First-principles data

HfZr3Ge2N2 (P3m1); r2SCAN; bulk resistivity at room temperature: 24 uOhm cm
GaAlB3N5 (R3m); mBJ; electron effective mass: 0.49 m₀
MoAlSiN (P6₃mc, no. 186); r2SCAN; bulk resistivity at room temperature: 54 uOhm cm
TaWTe₄ (R3m, no. 160); LDA; theoretical band gap: 0.0 eV
Al₆ZrSc₂ (P6/mmm, no. 191); PBEsol; bulk resistivity at room temperature: 15 uOhm cm
AlGa₃Ca₂ (Cm, no. 8); BLYP; theoretical band gap: 0.0 eV
Al₃Ga₃Sb₅As (P3m1, no. 156); r2SCAN; lowest optical phonon frequency at Γ (imaginary shown as negative): 31.15 1/cm; orientation-averaged phonon thermal conductivity at 300 K: 24.37 W/(m·K); lattice thermal conductivity perpendicular to the c axis at 300 K: 28.39 W/(m·K); direction-averaged lattice contribution to the thermal conductivity at 300 K with every element isotopically pure: 24.81 W/(m·K)
C11b AlCr₂, biaxial ε∥ = +0.8%, (110) plane; r2SCAN; lowest optical phonon frequency at Γ (imaginary shown as negative): 225.3 1/cm
HgMg₃S₄ (Cmmm, no. 65), under +1.8% shear between [100] and [010]; HISS (remark: without LO-TO splitting); highest optical phonon frequency at Γ: 328 1/cm
Al₃AuCa₃Si₂ (P6̄2m, no. 189); HSEsol+SOC; theoretical band gap: 0.0 eV
NiPt₂Fe (P4/mmm, no. 123), under uniaxial strain of -0.75% in the [001] direction; PBEsol; average DOS within approximately ±0.2 eV of the Fermi level: 0.885 states/eV per atom; Fermi velocity averaged over the Fermi surface: 3.255 10⁵ m/s; degree of spin polarisation around EF: -54.81 %; maximum local spin moment: 3.165 μ_B; total energy per atom referenced to zero strain: 0.448 meV per atom; uniaxial stress (+ tensile, − compressive): -1.449 GPa
Al₂AgCuBr₈ (C2, no. 5); r2SCAN; volume: 32 A^3/atom
AuZrMgLi (F4̄3m, no. 216); PET-MAD-S 1.6 (machine-learned potential); bulk modulus K: 87 GPa
B19 TiAu (Pmma), +1.5% biaxial strain in the (001) plane, other dimensions held; PET-OMat-S (machine-learned potential); total energy per atom referenced to zero strain: 6.527 meV per atom; direction-averaged in-plane stress σip (positive for tension): 3.961 GPa
CoSc₄ (I4/m, no. 87); r2SCAN; average DOS within approximately ±0.2 eV of the Fermi level: 1.097 states/eV per atom
Ba2VS2Se2 (I4/mmm), on the lattice of Ba2TaS2Se2; PBEsol; average DOS within approximately ±0.2 eV of the Fermi level: 0.540 states/eV per atom; degree of spin polarisation around EF: 89.36 %; maximum local spin moment: 0.957 μ_B
InKCl₃ (R3, no. 146), biaxial ε∥ = -0.5%, (0001) plane; PBEsol; static dielectric constant: 10
ZrWSi (Pnma); HISS; theoretical band gap: 0.0 eV
ZnWO4 (P2/c), -1% uniaxial strain along [010]; HSE06; theoretical band gap: 4.5 eV
ScYP₂ (P4/mmm, no. 123); PET-OMAD-S (machine-learned potential); bulk modulus K: 89 GPa
Cu3N (Pm-3m), +3% uniaxial strain along [111], other dimensions held; HSE06 (remark: without LO-TO splitting); highest optical phonon frequency at Γ: 635 1/cm [measured: Cu3N (cubic anti-ReO3, Pm-3m): highest zone-centre phonon = 629.1 cm⁻¹ (film, FTIR reflectivity and transmissivity)]
CoCaOS (Cmc2₁, no. 36); r2SCAN; lattice constant a: 3.740 Å; lattice constant b: 6.492 Å; cell length c: 10.95 Å; density ρ: 3.673 g cm⁻³; average distance from each atom to its closest neighbor: 2.072 Å
Ag₂ScSr (P4/mmm, no. 123); r2SCAN; bulk resistivity at room temperature: 24 uOhm cm
TiCu₄Te₄ (I4̄2m, no. 121), under uniaxial strain of +1.5% in the [110] direction; PBEsol (remark: doubtful); average ε∞: 13.63; long-wavelength refractive index n∞ averaged over polarisation directions: 3.692